Simulation summary

At the HSE06 level, Sr2ZnSbS5 (Cmc21) shows a calculated band gap Eg of 0.00 eV.

According to r²SCAN, FeRh6Ir intermetallic (P4/mmm, tetragonal) has a calculated band gap Eg of 0.00 eV.

According to HSE06, Hf2Pd2InBi intermetallic (I-42d, tetragonal) has a calculated band gap Eg of 0.46 eV.

At the GW (G0W0 from r2SCAN) level, ordered Hg0.125Cd0.875Te (F-43m, cubic) shows a calculated band gap Eg of 1.45 eV.

At the r²SCAN level, ScMgCo4B4 (P4/mmm) shows a calculated band gap Eg of 0.00 eV.

According to r2SCAN+U, AgV2(P2O7)2 (P-1) has a calculated band gap Eg of 0.35 eV.

According to HSE06, GeVS2 (P63/mmc) has a calculated band gap Eg of 0.00 eV.

According to GW (G0W0 from r2SCAN), CaAs2O6 (P-31m, trigonal) has a calculated band gap Eg of 6.66 eV.

According to HSE06, Ag2NiSnF8 (P2/m) has a calculated band gap Eg of 3.15 eV.

At the HSE06 level, TlPaBr6 (thallium protactinium bromide) (R-3, rhombohedral) shows a calculated band gap Eg of 3.04 eV.

At the r2SCAN+rVV10 level, Sr6AsP2Cl3 (C2/m) shows a calculated band gap Eg of 1.64 eV.

According to HSE06, Mn2I5Cl (Pm) has a calculated band gap Eg of 0.09 eV.

According to HSE06, BaCuZnP2 (barium copper zinc phosphide) (C2/m, monoclinic) has a calculated band gap Eg of 0.00 eV.

At the HSE06 level, BaNi2Sb2 (barium nickel antimonide) (I4/mmm, tetragonal) shows a calculated band gap Eg of 0.00 eV.

According to HSE06, Na2ScInBr6 (sodium scandium indium bromide) (R3, rhombohedral) has a calculated band gap Eg of 3.24 eV.

According to HSE06, GaRuSbO6 (P42nm) has a calculated band gap Eg of 2.33 eV.

At the HSE06 level, Na2Sm2Ti3O10 (sodium samarium titanium oxide) (I4/mmm, tetragonal) (remark: 4f levels left out) shows a calculated band gap Eg of 3.64 eV.

At the r2SCAN+rVV10 level, BaSr2Pd2 (Cmc21) shows a calculated band gap Eg of 0.00 eV.

According to HSE06, ordered Hg0.5Cd0.5F (R-3m, rhombohedral) has a calculated band gap Eg of 0.00 eV.

At the HSE06 level, Y2Ti2O7 (Cmc21) shows a calculated band gap Eg of 4.97 eV.

When Pt (Fm-3m) is measured, the band gap is 0 eV (a metal, no gap). According to HSE06, hcp Pt (P63/mmc) has a calculated band gap Eg of 0.00 eV.

According to HSE06, Ba2FePtO6 (barium iron platinum oxide) (R-3m, rhombohedral) has a calculated band gap Eg of 0.33 eV.

According to r²SCAN, BaIrIn (P21/c) has a calculated band gap Eg of 0.00 eV.

At the r²SCAN level, Sr2MgTcO6 (Fm-3m) shows a calculated band gap Eg of 0.00 eV.